hybrid DFT (HSE06) gives Mg3Cd3S4Se2 (P3m1) a volume of 25 Å³/atom.
hybrid DFT (HSE06) gives CsK2RhO2 (I4/mmm) a volume of 24 Å³/atom.
DFT (r2SCAN) gives Sc5Co4Pd (P4/mmm) (-3% biaxial strain in the (001) plane) a volume of 15 Å³/atom.
SevenNet-0 (machine-learned potential) predicts that TaW6Co (P4/mmm) has a volume of 16 Å³/atom.
DFT (PBEsol) predicts that HfGeO4 (I41/amd) has a volume of 12 Å³/atom. Experiment gives HfGeO4 (I41/a) a volume of 10.34 Å³/atom (diffraction).
r2SCAN+D3(BJ) predicts that Sb2STe2 (P2/m) (under uniaxial strain of +2% in the [010] direction) has a volume of 30 Å³/atom.
HSE06+D3(BJ) gives C10Br22 (P-1) ((100)-plane biaxial strain: -1.6%) a volume of 24 Å³/atom.
DFT (PBEsol) predicts that NiC2O4 (P21/c) has a volume of 10 Å³/atom.